AgInSe2 in R-3m, no. 166, [1-100] axis strained uniaxially by +0.8%; DFT (PBEsol); density of states within about 0.2 eV of the Fermi level: 0.360 states/eV per atom; mean Fermi velocity: 4.786 10⁵ m/s; energy relative to the unstrained cell: 0.274 meV/atom; uniaxial stress, positive in tension: 0.545 GPa
ZrS in P4/nmm, no. 129; DFT (PBEsol); volume: 17.3 Å³/atom [measured: volume 19.88 Å³/atom (diffraction)]
ZrSn2N4 in Pm, no. 6; PET-MAD-S 1.6 (machine-learned potential); volume: 16.5 Å³/atom
ordered GaAs0.5Sb0.5 in R3m, no. 160; DFT (PBE) (remark: doubtful); density of states within about 0.2 eV of the Fermi level: 0.034 states/eV per atom